Calculated properties

[GGA-PBE] rock-salt PbSe (Fm-3m): atomic volume = 29.9 Å^3/atom; vs observed: volume = 28.45 Å³/atom (120 K, diffraction)
[MACE-MPA-0 (machine-learned potential)] Mg2HgZn2O5 (R3m): Voigt–Reuss–Hill shear modulus = 33.17 GPa, Young's modulus (Voigt–Reuss–Hill average) = 90.12 GPa, elastic stiffness coefficient c11 = 161.4 GPa, elastic stiffness coefficient c12 = 77.56 GPa, elastic stiffness coefficient c13 = 70.01 GPa, elastic stiffness coefficient c33 = 199.6 GPa
[PBE+D3] MgCuPBr (P4/mmm): theoretical band gap Eg = 0.00 eV
[r²SCAN] L12 Pt3Mn: average DOS within approximately ±0.2 eV of the Fermi level = 0.679 states/eV per atom, spin polarization near EF = 16.09 %, highest spin magnetic moment among all atomic sites = 4.055 Bohr magnetons; vs observed: ordered moment = 3.64 μB (Cu3Au type, for Mn, ordered state)